DFT results

PBEsol run on CuAu-ordered Ga2PAs, +2% biaxial strain in the (001) plane, other dimensions held finished: average nearest-neighbor distance = 2.420 Å, shortest As–neighbor distance in the first coordination shell = 2.463 Å, longest center-to-vertex distance in the As coordination polyhedron = 2.463 Å
LDA run on Mn3IrRhSe8 [Cm], at 2 GPa (remark: not the ground state) finished: average DOS within approximately ±0.4 eV of the Fermi level = 0.686 states/eV per atom, spin polarization near EF = -1.26 %, maximum local spin moment = 3.285 Bohr magnetons
AM05 run on Ni3Ga [I4/mmm], -1.5% uniaxial strain along [110] (remark: doubtful: the average over energy may be far from the value at the Fermi level itself, and can even change the other way) finished: average DOS within approximately ±0.2 eV of the Fermi level = 1.301 states/eV per atom
WC run on LiHTe [Pmc21] finished: enthalpy of formation = -0.38 eV per atom
r2SCAN run on Mg2ZrTaN4 [Cmmm] finished: theoretical band gap = 0.00 eV
PET-MAD-S 1.6+D3(BJ) (machine-learned potential) run on Cu2CdGeTe4 [I-42m], +4.5% shear strain between [110] and [001] finished: strain-induced change in total energy = 5.196 meV atom⁻¹, shear stress σs = 1.329 GPa
vdW-DF2 run on TaIr2Co [Amm2] (remark: doubtful: it includes the strain energy of another functional's geometry) finished: enthalpy of formation = -0.39 eV per atom
WC run on fct CoPt finished: average DOS within approximately ±0.2 eV of the Fermi level = 1.084 states/eV per atom, average electron speed at the Fermi level = 3.874 10⁵ m/s, spin polarization near EF = -61.91 %, maximum local spin moment = 1.804 Bohr magnetons [expt.: ordered moment = 1.7 μB (for Co, on a powder)]
PBEsol run on double perovskite tricalcium tungstate finished: conduction-band effective mass = 1.09 m_e
r2SCAN+rVV10 run on PbS3 [P21/m], at 1.5 GPa finished: median optical transition energy E_med = 2.042 eV
rSCAN run on Ba2CdIn7 [P-4m2] (remark: doubtful: it includes the strain energy of another functional's geometry) finished: enthalpy of formation = -0.48 eV per atom
r2SCAN run on Sn2HgZn2Te5 [R3m] finished: enthalpy of formation = -0.24 eV per atom
PET-OMat-S (machine-learned potential) run on TiMnIrNi [P42/mmc], on the lattice of TiMnIrRu finished: K0 = 115 GPa
PBEsol run on TiCoGe [P-62m], at 10 GPa finished: power reflection coefficient at 589 nm = 56.11 %, refractive index at 589 nm = 3.610, refractive index at 193 nm = 1.874, Im(ñ) at 193 nm = 2.140
r2SCAN run on Mg2Cd3Se3Te2 [R3m], -4.5% biaxial strain in the (10-10) plane, other dimensions held finished: directional harmonic mean hole mass ⟨1/mh*⟩⁻¹ = 0.343 m_e, strain-induced change in total energy = 44.52 meV atom⁻¹, average in-plane stress (σxx + σyy)/2 (tensile > 0) = -5.505 GPa
r2SCAN run on NbMo5Ir2 [P-4m2] finished: theoretical density = 12.70 g/cm³, average nearest-neighbor distance = 2.569 Å, unit-cell parameter a = 4.999 Å, cell parameter along the c axis = 5.007 Å, mean distance d_avg of the 14 nearest atoms from the Nb site = 2.910 Å
BKS (force field) run on orthorhombic tridymite (SiO2) [C2221] finished: mean atomic volume = 14.8 Å^3/atom [expt.: volume = 15.08 Å³/atom (diffraction)]
PBEsol run on Mg3SnGe5P6 [Cm] finished: enthalpy of formation = -0.21 eV per atom
HSE06 run on AgGaTe2 [I-42d], at 1 GPa finished: volumetric strain = -2.126 %
r2SCAN run on divanadium phosphide (V2P) [I4/mcm] finished: mean atomic volume = 12.4 Å^3/atom
LDA+U run on Sr2NiWO6 [I4/m], +2% uniaxial strain along [001] finished: magnetic moment per atom = 0.20 μB/atom
HSE06 run on GaBN2 [P-4m2], +1% uniaxial strain along [110] finished: unit-cell parameter a = 2.825 Å, cell parameter along the c axis = 4.199 Å, theoretical density = 5.381 g/cm³, average nearest-neighbor distance = 1.705 Å, shortest N–neighbor distance in the first coordination shell = 1.643 Å, longest center-to-vertex distance in the N coordination polyhedron = 1.643 Å
r2SCAN run on Sr3Ni [P6322] finished: enthalpy of formation = 0.04 eV per atom
PBEsol run on BaSrO2 [P-6m2], -1% uniaxial strain along [11-20] finished: cell parameter along the c axis = 6.372 Å, theoretical density = 5.881 g/cm³, average nearest-neighbor distance = 2.603 Å, shortest O–neighbor distance in the first coordination shell = 2.581 Å, longest center-to-vertex distance in the O coordination polyhedron = 2.685 Å, mean transverse strain ε_trans = 0.286 %